DFT results

At the DFT (PBEsol) level, Al$_{2}$NiTi (space group #139) (remark: doubtful) shows a volume of 13.7 Å³ per atom.

At the DFT (PBE) level, GaTlCo$_{4}$Re$_{2}$ (space group #166) (remark: not the ground state) shows a volume of 13.7 Å³ per atom.

According to MEAM (force field), Co$_{3}$Pd (space group #166) ((0001) biaxial strain, ε = -0.75%) has a volume of 12.0 Å³ per atom.

At the SevenNet-l3i5 (machine-learned potential) level, Zn$_{2}$CdMgS$_{4}$ (space group #156) shows a volume of 22.4 Å³ per atom.

At the DFT (PBEsol) level, ordered Si$_{0.5}$Sn$_{0.5}$ (space group #216) shows a volume of 27.0 Å³ per atom.

According to PET-OMAD-S (machine-learned potential), AlBNP (space group Cm) has a volume of 11.7 Å³ per atom.

According to PET-OMat-S (machine-learned potential), FeRuY$_{2}$Si$_{2}$ (space group #115) has a volume of 18.5 Å³ per atom.

At the DFT-LDA level, ordered Ta$_{0.5}$Nb$_{0.5}$N (space group #156) shows a volume of 12.7 Å³ per atom.

According to DFT (PBEsol), ordered In$_{0.75}$Ga$_{0.25}$P (space group #160) has a volume of 24.1 Å³ per atom.

According to DFT (PBEsol), ScGaAl2O6 (space group R3) (+1.5% biaxial strain in the (0001) plane) has a volume of 9.9 Å³ per atom.

At the GFN1-xTB (tight binding) level, NiCo$_{2}$Si$_{6}$ (space group #63) shows a volume of 14.0 Å³ per atom.

At the r2SCAN meta-GGA level, ordered GaP$_{0.5}$Sb$_{0.5}$ (space group #123) shows a volume of 20.5 Å³ per atom.

At the PBEsol+D3(BJ) level, CuLiS (space group #216) (4 GPa) shows a volume of 12.7 Å³ per atom.

According to DFT (PBEsol), CoMn$_{3}$O$_{4}$ (space group #166) has a volume of 9.8 Å³ per atom.

At the CHGNet 0.3.0 (machine-learned potential) level, NbVO$_{4}$ (space group #65) (-1% strain applied along the [100] axis) shows a volume of 11.5 Å³ per atom.

According to vdW-DF, Nb$_{3}$Te$_{4}$ (space group #176) has a volume of 28.0 Å³ per atom. In the lab, it shows a volume of 25.69 Å³/atom (diffraction).

At the GFN1-xTB (tight binding) level, Mo$_{2}$W$_{2}$SSe$_{7}$ (space group #156) shows a volume of 19.0 Å³ per atom.

At the DFT-LDA level, ordered SnSe$_{0.4}$Te$_{0.6}$ (space group #166) (+1.2% strain applied along the [0001] axis) shows a volume of 29.0 Å³ per atom.

According to GFN1-xTB (tight binding), In3Al4P3As4 (space group R3m) (at 3 GPa) has a volume of 22.5 Å³ per atom.

According to GFN1-xTB (tight binding), Mo$_{2}$W$_{2}$S$_{7}$Te (space group #156) has a volume of 17.4 Å³ per atom.

At the PBE+D3(BJ) level, K$_{3}$Cl$_{2}$Br (space group #139) (+3% strain applied along the [110] axis) shows a volume of 33.5 Å³ per atom.

At the PET-MAD-S 1.6 (machine-learned potential) level, ordered Zr$_{0.2}$Ti$_{0.8}$N (space group #71) shows a volume of 10.1 Å³ per atom.

According to DFT (PBE), TaTiC$_{2}$ (space group #123) has a volume of 10.8 Å³ per atom.

According to rigid-ion Morse (force field), Zn$_{5}$Mg$_{2}$O$_{7}$ (space group #8) ((001) biaxial strain, ε = +2.4%) has a volume of 12.1 Å³ per atom.

At the DFT (PBEsol) level, ordered Zr$_{0.8}$Hf$_{0.2}$O$_{2}$ (space group #71) (3 GPa) shows a volume of 10.7 Å³ per atom.

At the DFT (PBEsol) level, RuW$_{3}$ (space group #10) shows a volume of 15.2 Å³ per atom.

According to PET-OMat-S (machine-learned potential), RuVSi (space group #216) has a volume of 15.5 Å³ per atom.

According to PET-OMat-S (machine-learned potential), MnZr$_{6}$Te$_{2}$ (space group #189) has a volume of 21.4 Å³ per atom.

At the PET-MAD-S 1.6 (machine-learned potential) level, Na2NI (space group P-6m2) shows a volume of 25.0 Å³ per atom.

According to DFT-LDA, PtNi (space group #187) (+1.2% strain applied along the [0001] axis) has a volume of 12.9 Å³ per atom.

At the DFT-LDA level, Pb3SnSTe3 (space group P4/mmm) shows a volume of 29.8 Å³ per atom.

According to r2SCAN+D3(BJ), β-quartz germanium dioxide has a volume of 16.2 Å³ per atom. Experimentally, GeO2 (P42/mnm) has a volume of 9.26 Å³/atom (diffraction).